Computed values

* Sc2InAlO6 (P-6m2): DFT (PBEsol) (remark: without LO-TO splitting) highest optical phonon frequency at Γ 773 cm⁻¹
* monoclinic indium(II) selenide: PBE+D3(BJ) (remark: without LO-TO splitting) highest optical phonon frequency at Γ 212 cm⁻¹ [observed: InSe (gamma (layered), R3m): highest zone-centre phonon 227 cm⁻¹ (Raman)]
* Hg2SeTe (R3m): r2SCAN meta-GGA (remark: without LO-TO splitting) highest optical phonon frequency at Γ 158 cm⁻¹
* PbSb2O6 (P-31m), at 4.5 GPa: DFT (PBE) (remark: without LO-TO splitting) highest optical phonon frequency at Γ 641 cm⁻¹
* InMn₂B₂ (Cmmm): DFT (PBEsol) (remark: without LO-TO splitting) highest optical phonon frequency at Γ 931 cm⁻¹
* PbNi₂LaSi (I4mm): PET-OMat-S (machine-learned potential) (remark: without LO-TO splitting) highest optical phonon frequency at Γ 338 cm⁻¹
* HfTaV4 (R-3m): PET-MAD-S 1.6 (machine-learned potential) (remark: without LO-TO splitting) highest optical phonon frequency at Γ 253 cm⁻¹
* ordered In₀.₇₅Ga₀.₂₅Se (P3m1), -1% biaxial strain in the (0001) plane: PBE+D3(BJ) (remark: without LO-TO splitting) highest optical phonon frequency at Γ 261 cm⁻¹